First-principles data

PET-OMat-S (machine-learned potential) run on P1 Si1 W2 (P4mm, #99) finished: E_f = -0.27 eV per atom
SevenNet-0 (machine-learned potential) run on Ba1 Ca2 O8 Ta2 (R3m, #160) finished: volume per atom = 16.4 A^3/atom
PBEsol run on C1 Cr2 Sn1 (P63/mmc, #194) finished: bulk modulus K = 167 GPa
CHGNet 0.3.0+D3(BJ) (machine-learned potential) run on magnesium metagermanate ilmenite, uniaxial strain ε = -2% along [0001] finished: volume per atom = 9.8 A^3/atom [experimental value: unstrained MgGeO3 (R-3): volume 9.67 Å³/atom (diffraction)]
MACE-MPA-0 (machine-learned potential) run on Al1 Nb1 Ti1 (Imm2, #44) finished: G_VRH = 56.40 GPa, VRH Young's modulus = 149.6 GPa, Poisson's ratio (Hill) = 0.326, longitudinal wave speed cL in a polycrystal = 6.322 km s⁻¹, transverse wave speed cT in a polycrystalline solid = 3.213 km s⁻¹, Debye temperature from elastic constants = 417.0 K
PBEsol run on Cd1 Co6 In2 Sc3 (C2/m, #12) finished: softest optical mode frequency at q = 0 (negative if unstable) = 73.71 cm⁻¹
r2SCAN run on Ag1 Ga2 Zr1 (P4/mmm, #123) finished: density of electronic states g(E) within roughly 0.2 eV on either side of the Fermi level = 0.332 states/eV per atom, Fermi-surface average of vF = 6.792 10⁵ m/s
LDA run on Hf1 Pd5 (Cmmm, #65) (remark: doubtful: it includes the strain energy of another functional's geometry) finished: E_f = -0.65 eV per atom